Within DFT (PBEsol), antifluorite dipotassium selenide (external pressure of 2 GPa) is found to have an a-axis lattice constant of 7.358 Å, a D_calc of 2.621 g/cm^3, an average nearest-neighbor distance of 3.186 Å, a shortest K nearest-neighbour distance of 3.186 Å, a first-shell K bond distance (max.) of 3.186 Å and a volume strain εV of -8.704 %. Experimentally, K2Se (C1 type, Fm-3m) at ambient pressure has a density of 2.251 g/cm³. Experimentally, K2Se (antifluorite, Fm-3m) at ambient pressure has a = 7.692 Å. Within DFT (PBEsol), As1 Na1 Sr1 (P-62m) is found to have an a-axis lattice constant of 7.774 Å, a c of 4.556 Å, a D_calc of 3.876 g/cm^3 and an average nearest-neighbor distance of 3.058 Å. As measured, it has a = 7.829, c = 4.585 Å (diffraction). Within DFT (PBEsol), C1 Hf1 Ti1 (Cmmm) is found to have an a-axis lattice constant of 7.003 Å, a unit-cell parameter b of 7.639 Å, a c of 3.228 Å, a D_calc of 9.169 g/cm^3 and an average nearest-neighbor distance of 2.160 Å. Within DFT (PBEsol), ScInN2 (P4/mmm) (at 12 GPa) is found to have an a-axis lattice constant of 3.164 Å, a c of 4.517 Å, a D_calc of 6.896 g/cm^3, an average nearest-neighbor distance of 2.237 Å, a shortest N nearest-neighbour distance of 2.237 Å and a first-shell N bond distance (max.) of 2.259 Å. disilicon dinitride oxide (Cmc21) (external pressure of 6 GPa) was studied in DFT (PBEsol), where its a-axis lattice constant equals 8.800 Å, its unit-cell parameter b equals 5.392 Å, its c equals 4.791 Å, its D_calc equals 2.927 g/cm^3, its average nearest-neighbor distance equals 1.662 Å and its shortest O nearest-neighbour distance equals 1.627 Å. Experiment gives Si2N2O (Cmc21) a = 8.843, b = 5.473, c = 4.835 Å (diffraction, on the paper's own axes). Experiment gives Si2N2O (sinoite, Cmc21) at ambient pressure a density of 2.84 g/cm³ (calculated from X-ray cell). half-Heusler TiPtGe (F-43m) (at 12 GPa) was studied in DFT (PBEsol), where its a-axis lattice constant equals 5.798 Å, its D_calc equals 10.76 g/cm^3, its average nearest-neighbor distance equals 2.510 Å, its shortest Ge nearest-neighbour distance equals 2.510 Å, its first-shell Ge bond distance (max.) equals 2.510 Å and its volume strain εV equals -5.999 %. Measurements on TiPtGe (F-43m) at ambient pressure find a = 5.935 Å (powder, diffraction). Within r2SCAN meta-GGA, rock-salt MgS (Fm-3m) is found to have an a-axis lattice constant of 5.193 Å, a D_calc of 2.674 g/cm^3, an average nearest-neighbor distance of 2.596 Å and an average distance from Mg to its 6 nearest neighbors of 2.596 Å. Experimentally, MgS (Fm-3m) has a = 5.2 Å (298 K, X-ray powder diffraction) and a density of 2.68 g/cm³ (cubic, 298 K). C1 Mo1 Si1 W1 (Pmm2) was studied in r2SCAN meta-GGA, where its a-axis lattice constant equals 2.928 Å, its unit-cell parameter b equals 3.059 Å, its c equals 5.748 Å, its D_calc equals 10.32 g/cm^3 and its average nearest-neighbor distance equals 2.285 Å.